First-principles data

At the HSE06+D3(BJ) level, InSbSe3 (Cmc21) shows a theoretical bandgap of 0.59 eV. In the lab, InSbSe3 (Pnma) shows a band gap of 0.92 eV (optical measurement). At the vdW-DF2 level, Ga3AgSc2 (P3m1) shows a theoretical bandgap of 0.00 eV. According to SCAN+rVV10, RhRuBa2Ge2 (P-4m2) (uniaxially strained by +1% along [100], zero transverse strain) has a theoretical bandgap of 0.00 eV. At the N12 level, ordered Zn0.6Hg0.4Te (R3m) (lattice fixed to that of Cd3Hg2Te5) shows a theoretical bandgap of 0.00 eV. At the hybrid DFT (HSE06) level, AlBN2 (Pmn21) shows a theoretical bandgap of 5.72 eV. According to SCAN, Al2ZnZr (P4/mmm) has a theoretical bandgap of 0.00 eV. According to hybrid DFT (HSE06), WCu (P4/mmm) has a theoretical bandgap of 0.00 eV. According to HSEsol, Cu2PtLa (R3m) has a theoretical bandgap of 0.00 eV.